Within LDA, calcium peroxide (CaO2) (space group No. 139) is found to have a volume of 11.3 Å³/atom.
ReMoS4 (space group No. 187) was studied in PBE+D3(BJ), where its lattice constant a equals 3.142 Å, its lattice constant c equals 11.94 Å, its density equals 6.676 g/cm³ and its mean distance to the nearest neighbour equals 2.398 Å.
Within r2SCAN, fcc iridium (pressurized to 10 GPa) is found to have a lattice constant a of 3.821 Å, a density of 22.89 g/cm³, a mean distance to the nearest neighbour of 2.702 Å, a shortest distance from Ir to its first shell of neighbours of 2.702 Å, a longest distance from Ir to its first shell of neighbours of 2.702 Å and a change in volume of -2.447 %. When Ir (Fm-3m) at ambient pressure is measured, a = 3.839 Å (293 K) and the density is 22.56 g/cm³ (at STP).
BiSbSe3 (space group Cm) was studied in PBE+D3(BJ), where its density equals 7.062 g/cm³, its mean distance to the nearest neighbour equals 2.724 Å, its lattice constant a equals 14.64 Å, its lattice constant b equals 3.999 Å, its lattice constant c equals 9.138 Å and its β of the conventional cell equals 93.92 °.
Within MACE-MPA-0 (machine-learned potential), K3ClI2 (space group No. 164) is found to have a shear modulus (Hill average) of 6.77 GPa, a Young's modulus (Hill average) of 17.30 GPa, an elastic constant C11 of 21.41 GPa, an elastic constant C12 of 8.28 GPa, an elastic constant C13 of 9.46 GPa and an elastic constant C33 of 19.09 GPa.
Within non-SCC DFTB (tight binding), α-quartz silica (space group No. 152) (+1% (11-20) biaxial strain) is found to have an energy relative to the unstrained cell of 0.559 meV/atom and a mean in-plane stress, positive in tension of 0.729 GPa.
β′-AgCd was studied in SevenNet-0 (machine-learned potential), where its elastic constant C11 equals 58.98 GPa, its elastic constant C12 equals 73.65 GPa and its elastic constant C44 equals 20.12 GPa.
Within PBE+D4, In3P2As (space group No. 119) is found to have a shear modulus (Hill average) of 29.09 GPa, a Young's modulus (Hill average) of 75.36 GPa, an elastic constant C11 of 107.0 GPa, an elastic constant C12 of 28.28 GPa and an elastic constant C13 of 48.87 GPa.
Zn2MgO3 (space group No. 156) (pressurized to 4 GPa) was studied in PBE, where its change in volume equals -2.915 %.
GaScMgC2 (space group No. 115) was studied in PBE (remark: doubtful: the gap is so narrow that the bands may be crossed or inverted), where its theoretical smallest direct gap equals 0.038 eV.
Within PET-MAD-S 1.6 (machine-learned potential), CuAgO4 (space group No. 38) (pressurized to 2.5 GPa) is found to have a volume of 10.2 Å³/atom.
Within PW91, Ir2CoRuSi8 (space group No. 99) (remark: doubtful: it includes the strain energy of another functional's geometry) is found to have a formation energy of -0.35 eV/atom.
Within HSE06@PBE, MgPbS2 (space group No. 156) is found to have a theoretical band gap of 1.86 eV.
CdK4P2 (space group No. 166) was studied in PBE (remark: doubtful), where its mean electronic relative permittivity equals 4.938 and its long-wavelength refractive index (mean over directions) equals 2.222.
ZnCdMgO3 (space group No. 8) (+1% (001) biaxial strain) was studied in PBEsol, where its energy relative to the unstrained cell equals 1.026 meV/atom and its mean in-plane stress, positive in tension equals 1.341 GPa.
Within WC, tungsten (W) (space group No. 229) is found to have an elastic constant C44 of 148.1 GPa, a Poisson's ratio (Hill average) of 0.293, a longitudinal speed of sound in a polycrystal of 5.231 km/s, a transverse speed of sound in a polycrystal of 2.833 km/s and an elastic Debye temperature of 374.9 K. Experimentally, it has a C44 of 151 GPa (bcc, single crystal, 298 K), a Poisson's ratio of 0.28 (bcc), a longitudinal speed of sound of 5.22 km/s (polycrystal, 295 K), a transverse speed of sound of 2870 m/s (bcc) and a Debye temperature of 383 K (compiled low-temperature limit).